DFT results

Task: estimate the MS2 result for NbWMo2Ge8 [Pmmm].
Answer: calculated band gap E_g 0.0 eV

Task: estimate the PBE+D3(BJ) result for sinoite (disilicon dinitride oxide) (uniaxial ε_[001] = +1%, ε_⊥ = 0).
Answer: calculated band gap E_g 5.0 eV

Q: What does HSEsol give for ZrSnO4 [Cmmm, no. 65] (at the lattice parameters of GeSnO4)?
A: The calculated band gap E_g is 4.6 eV.

Task: estimate the HSEsol result for CaPbTi2O5Se [Amm2].
Answer: calculated band gap E_g 2.1 eV

Q: What does TPSS give for C [R-3m] (+2.4% biaxial strain in the (0001) plane)?
A: The calculated band gap E_g is 0.0 eV.
When unstrained C (diamond, Fd-3m) is measured, the band gap is 5.4 eV (300 K).

Q: What does r²SCAN+D3(BJ) give for sodium bismuth sulfide [R-3m, no. 166]?
A: The calculated band gap E_g is 1.8 eV.
Measurements on NaBiS2 (alloy, Fm-3m) find a band gap of 1.4 eV (nanostructure, optical absorption).

Q: What does DFT (LDA) give for WMoS2Te2 [P3m1, no. 156] (remark: doubtful: the gap is so narrow that the bands may be crossed or inverted)?
A: The calculated band gap E_g is 0.0 eV.

Task: estimate the TPSS result for beta-MoSi2 [P6222] (+1.2% biaxial strain in the (0001) plane) (remark: doubtful: the gap is so narrow that the bands may be crossed or inverted).
Answer: calculated band gap E_g 0.1 eV

Q: What does DFT-PBEsol give for a sheet of VMo2S6 (on the lattice of VSn2S6)?
A: The calculated band gap E_g is 0.0 eV.

Task: estimate the DFT-PBEsol result for ZrSi5N8 [Pm, no. 6] (biaxially strained by +3% in the (010) plane, cell otherwise fixed).
Answer: calculated band gap E_g 2.0 eV

Q: What does WC give for Sn2GeSi [R3m, no. 160] (-1.2% strain applied along the [11-20] axis)?
A: The calculated band gap E_g is 0.0 eV.

Q: What does DFT (r2SCAN) give for silica [P6422, no. 181] (uniaxial ε_[11-20] = +1%, ε_⊥ = 0)?
A: The calculated band gap E_g is 6.2 eV.
In experiments on unstrained SiO2 (quartz, P3121), the band gap is 9.0 eV (approximate).

Task: estimate the DFT (r2SCAN) result for Sn3SiGe4 [P-43m, no. 215] (-0.8% equibiaxial strain in (001)).
Answer: calculated band gap E_g 0.0 eV

Task: estimate the B3LYP result for RbPbI2Br [Pmmm, no. 47] (initial space group P21/m).
Answer: calculated band gap E_g 3.3 eV

Q: What does hybrid DFT (HSE06) give for HfZrCrN3 [P3m1, no. 156] (+1.5% strain applied along the [1-100] axis)?
A: The calculated band gap E_g is 0.0 eV.

Q: What does rev-vdW-DF2 give for SnPtS4 [C2/m] (-1.5% uniaxial strain along [001])?
A: The calculated band gap E_g is 1.0 eV.

Q: What does DFT-PBEsol give for Ti2MoFe [P2/m]?
A: The calculated band gap E_g is 0.0 eV.

Task: estimate the DFT (r2SCAN) result for VHfCN [P4/mmm, no. 123] (+2% equibiaxial strain in (001)).
Answer: calculated band gap E_g 0.0 eV

Task: estimate the DFT (r2SCAN) result for Ca3Cd8 [Im-3m, no. 229].
Answer: calculated band gap E_g 0.0 eV

Task: estimate the hybrid DFT (HSE06) result for La3NbO7 [Cmcm] (+1% biaxial strain in the (001) plane).
Answer: calculated band gap E_g 4.3 eV
In experiments on unstrained La3NbO7 (phase not stated), the band gap is 3.9 eV (powder).

Q: What does PBE+U give for MnZnO2 [P3m1, no. 156] (+3% equibiaxial strain in (0001))?
A: The calculated band gap E_g is 0.0 eV.

Task: estimate the hybrid DFT (HSE06) result for AgBiO2 [P4mm, no. 99].
Answer: calculated band gap E_g 0.8 eV

Task: estimate the SCAN result for PbCaTi2O6 [I-42m, no. 121] (at the lattice parameters of PbCaHf2O6).
Answer: calculated band gap E_g 2.2 eV

Task: estimate the HSE06@PBE result for Al2SiO5 [Cmcm, no. 63].
Answer: calculated band gap E_g 7.7 eV
In experiments on Al2SiO5 (Pnma), the band gap is 9.1 eV (single crystal, XPS valence edge plus core-level electron energy loss onset).

Q: What does LAK give for delafossite silver gallium oxide [R-3m, no. 166]?
A: The calculated band gap E_g is 1.2 eV.
Measurements on it find a band gap of 2.38 eV (α, delafossite).

Task: estimate the GLLB-SC result for a 2D sheet of GeSb2SeTe3.
Answer: calculated band gap E_g 1.2 eV

Task: estimate the DFT-PBEsol result for LiPd7 [Fm-3m, no. 225].
Answer: calculated band gap E_g 0.0 eV

Q: What does DFT (LDA) give for ZrO2 [P42/nmc] (+2% biaxial strain in the (110) plane, other dimensions held)?
A: The calculated band gap E_g is 3.9 eV.
Experimentally, unstrained ZrO2 (tetragonal, P42/nmc) has a band gap of 5.8 eV.

Q: What does DFT (LDA) give for Ba2HfZrO6 [Fm-3m, no. 225] (at the lattice parameters of Ba2ZrTiO6)?
A: The calculated band gap E_g is 3.4 eV.

Task: estimate the DFT-PBE result for Ti2NbVN4 [C2/m, no. 12] (+0.8% equibiaxial strain in (100)).
Answer: calculated band gap E_g 0.0 eV

Q: What does HSE06@PBE give for SnGe3Si2N8 [Pm, no. 6]?
A: The calculated band gap E_g is 3.6 eV.

Task: estimate the vdW-DF-cx result for TiTaCoAl3 [Amm2, no. 38] (+0.75% equibiaxial strain in (010)).
Answer: calculated band gap E_g 0.0 eV